First-principles data

Formula; Symmetry; System; Theory; Remark; Result; experiment
CuSO4; -; N substituting for O (1-fold site) in a sheet, 1 in 16; r2SCAN+D3(BJ)-ATM; not the ground state; "net spin moment of the cell 3 μB; largest spin moment on one atom 0.633 μB"; -
La1 Pd1 Sb2; P4/nmm; (100) surface, 4.5 Å film; HSEsol; doubtful; work function 4.17 eV; -
Au2 Ni1; C2/m; (001) surface, 13.4 Å film; PBEsol; -; net magnetic moment 0.10 μB per atom; -
Al1 Ta6 W5; C2/m; -; LDA; -; density of states within about 0.4 eV of the Fermi level 0.653 states/eV per atom; -
I5 In1 Tl4; Immm; -; HSE06; -; computed smallest direct gap 2.454 eV; -
Fe1 Ni12 Pd2 Pt1; Pmm2; neutral point defect Pt_Ni (site 4 of 8), 32-atom cell, from the pure elements; r2SCAN; -; formation energy -0.19 eV; -
Cd3 Ga2 La2; C2/m; -; HSE06; -; computed band gap 0.00 eV; -
Mn7CdO12; Im-3; neutral O vacancy, 40-atom cell, from the pure elements; SOGGA; doubtful: it includes the strain energy of another functional's geometry; formation energy 3.93 eV; -
Mo1 Pd1 V1 W1; I4mm; -; r2SCAN; -; energy of mixing from V2MoPd and W2MoPd in the P4/nmm structure 8.975 meV/atom; -
Bi2SO6; C2/c; (001) surface, 11.7 Å film; HISS; doubtful: it includes the strain energy of another functional's geometry; surface energy 0.33 J/m²; -
fergusonite GdNbO4; -; -; r2SCAN; -; largest spin moment on one atom 6.934 μB; -
ZrOTe; P4/nmm; Se substituting for Te, 1 in 8; PBEsol; doubtful: it includes the strain energy of another functional's geometry; substitution energy -0.68 eV; -
ordered Cd0.75Zn0.25Se0.625Te0.375; P3m1; point defect Sb_Se (site 2 of 5), 1 in 15; r2SCAN; doubtful: the moment doesn't fit the electron count, so bands are partly filled on this k-mesh; "computed widest gap near the Fermi level 0.542 eV; computed gap between filled and empty levels 0.000 eV"; -
H1 Na2 P1 Zn1; P21/m; (100) surface, 17.9 Å film; PBEsol; -; surface energy 0.30 J/m²; -
Ag5 Ba3; Cmcm; (110) surface, 8.9 Å film; MACE-MPA-0 (machine-learned potential); -; surface energy 0.48 J/m²; -
Au1 Co1 Ti2; P21/m; -; BEEF-vdW; -; density of states within about 0.4 eV of the Fermi level 0.938 states/eV per atom; -
Al1 Mn6 Sn5 Zr1; P-6m2; point defect In_Sn (site 3 of 4), 1 in 15; PBEsol+DMFT; -; "largest lasting moment of a d shell in the paramagnet 2.257 μB; largest instantaneous moment of a d shell 2.824 μB"; -
Cs2 I6 Li1 Y1; Fm-3m; -; r2SCAN; -; lattice constant a 12.01 Å; -
Y2InN; Cmcm; (001) surface, 12.0 Å film; HSE06; -; density of states within about 0.2 eV of the Fermi level 0.468 states/eV per atom; -
SrMg2Zn2In2; R-3m; (11-20) surface, 11.5 Å film; r2SCAN; doubtful; density of states within about 0.2 eV of the Fermi level 0.424 states/eV per atom; -
perovskite-type TbRh3B; -; -; PBEsol; -; lattice constant a 4.146 Å; a = 4.175 Å (diffraction)
Ag2CdSnS4; Pmn21; Nb substituting for Sn, 1 in 4; HSE06; -; "computed widest gap near the Fermi level 1.041 eV; computed gap between filled and empty levels 0.657 eV; net spin moment of the cell 1 μB; largest spin moment on one atom 0.720 μB"; -
Ba3CaRu4O12; Amm2; -; PBEsol; -; mean distance from Ba to its 8 nearest neighbours 2.735 Å; -
Ag1 Ga1 O1 S1; I212121; -; optPBE-vdW; doubtful: the gap is so narrow that the bands may be inverted; mean electron effective mass 0.15 electron masses; -
Ge3Si2C; I-4m2; neutral Ge vacancy (next to 4 Si), 54-atom cell, from the pure elements; SCAN; doubtful: it includes the strain energy of another functional's geometry; formation energy 1.98 eV; -
Cu1 Ge1 P1 S1; R3m; (11-20) surface, 9.3 Å film; HISS; -; ionization potential 5.90 eV; -
ordered TiTa0.25Nb0.75Ru2; R-3m; point defect W_Ti (site 1 of 2), 8.33% W; r2SCAN; -; "lattice constant a 4.399 Å; lattice constant c 43.42 Å; change in volume per atom 0.379 %"; -
SrNi4In2; I4/mcm; (100) surface, 7.8 Å film; r2SCAN; -; "mean distance to the nearest neighbour 2.545 Å; distance between the film's outermost nuclei 6.749 Å; shortest distance between two atoms 2.363 Å"; -
Cu3 Pt2; C2/m; neutral point defect C_i, 30-atom cell; HSE06; -; density of states within about 0.4 eV of the Fermi level 0.326 states/eV per atom; -
Al2 Co1 Cu1 Ru2; P4/mmm; -; PBEsol; -; lowest optical phonon at the zone centre (negative if imaginary) 130.6 cm⁻¹; -
Co2 Mn1 Ni12; C2/m; -; r2SCAN; -; net magnetic moment 1.03 μB per atom; -
Co1 Hf6 Pd2; Amm2; (010) surface, 13.7 Å film; r2SCAN+rVV10; doubtful: it includes the strain energy of another functional's geometry; surface energy 1.81 J/m²; -